With vdW-DF, we obtain for a two-dimensional structure of WS$_{2}$ (space group P6$_{3}$/mmc) (N = 2 layers) an electron affinity of 4.30 eV. Experimentally, WS2 (R3m) has an electron affinity of 3.62 eV (film, 1 layer, inverse photoemission with UPS).

Calculations on a two-dimensional structure of GeTe with PBEsol yield an electron affinity of 3.46 eV.